At the PET-OMat-S (machine-learned potential) level, Na₃InCo₂O₆ (space group C2/m, No. 12) shows a volume of 10.8 Å³ per atom. At the rVV10 level, SnSb2Te4 (space group R-3m) shows a volume of 33.7 Å³ per atom. As measured, it has a volume of 31.94 Å³/atom (diffraction). According to MACE-MPA-0 (machine-learned potential), hexagonal close-packed Zn has a volume of 15.2 Å³ per atom. When it is measured, the volume is 15.21 Å³/atom (diffraction). At the PBE+D3(BJ) level, YCI (space group C2/m, No. 12) shows a volume of 24.0 Å³ per atom. In experiments on it, the volume is 24.03 Å³/atom (diffraction). According to MACE-MPA-0 (machine-learned potential), ordered Ge₀.₅Si₀.₅O₂ (space group P4̄2₁m, No. 113) has a volume of 8.9 Å³ per atom. At the r2SCAN+D3(BJ) level, GaAl2P2As (space group Imm2) shows a volume of 21.0 Å³ per atom. At the AM05 level, ordered Sn₀.₅Ge₀.₅ (space group F4̄3m, No. 216) shows a volume of 28.9 Å³ per atom. At the LDA level, IrPd (space group P4/mmm, No. 123) shows a volume of 13.9 Å³ per atom. According to PET-MAD-S 1.6 (machine-learned potential), Ta2V3Si (space group P63/mmc) has a volume of 14.7 Å³ per atom. According to MACE-MPA-0 (machine-learned potential), CdSnSiGeO₇ (space group P1, No. 1) has a volume of 12.9 Å³ per atom. At the PBEsol level, Rb₂KB₂Ta₃O₁₂ (space group Amm2, No. 38) shows a volume of 13.3 Å³ per atom. According to PBEsol, NiCuAl₂ (space group Imm2, No. 44) has a volume of 12.7 Å³ per atom. According to MACE-MPA-0+D3(BJ) (machine-learned potential), Ge₂SnSiO₈ (space group Pm, No. 6) has a volume of 9.8 Å³ per atom. According to PET-OMAD-S (machine-learned potential), B2 IrAl (space group Pm3̄m, No. 221) has a volume of 13.4 Å³ per atom. At the PBEsol level, InScNP (space group R3m, No. 160) shows a volume of 19.2 Å³ per atom. At the PET-MAD-S 1.6 (machine-learned potential) level, In₃AlGaP₃As₂ (space group Cm, No. 8) shows a volume of 24.5 Å³ per atom. At the GFN1-xTB (tight binding) level, Al₃InGa₄As₈ (space group P3m1, No. 156) shows a volume of 23.2 Å³ per atom. At the rVV10 level, SnSeS (space group P2/m) shows a volume of 25.3 Å³ per atom. At the optB88-vdW level, fluorite-type TiH₂ shows a volume of 7.2 Å³ per atom. Experimentally, it has a volume of 7.42 Å³/atom (diffraction). At the MACE-MPA-0 (machine-learned potential) level, ScInTa₂O₈ (space group Cm, No. 8) shows a volume of 13.3 Å³ per atom. According to PBE, zinc blende GaAs (space group F4̄3m, No. 216) has a volume of 24.0 Å³ per atom. In experiments on GaAs (F-43m), the volume is 22.59 Å³/atom (diffraction). At the PET-MAD-S 1.6+D3(BJ) (machine-learned potential) level, ScInGa₂N₄ (space group Pm, No. 6) shows a volume of 12.9 Å³ per atom. According to PBE, trigonal Te (space group P3₁21, No. 152) has a volume of 35.1 Å³ per atom. As measured, Te (P3121) has a volume of 33.94 Å³/atom (diffraction). At the PBE level, orthorhombic PtSi shows a volume of 15.4 Å³ per atom. In the lab, it shows a volume of 14.79 Å³/atom (diffraction).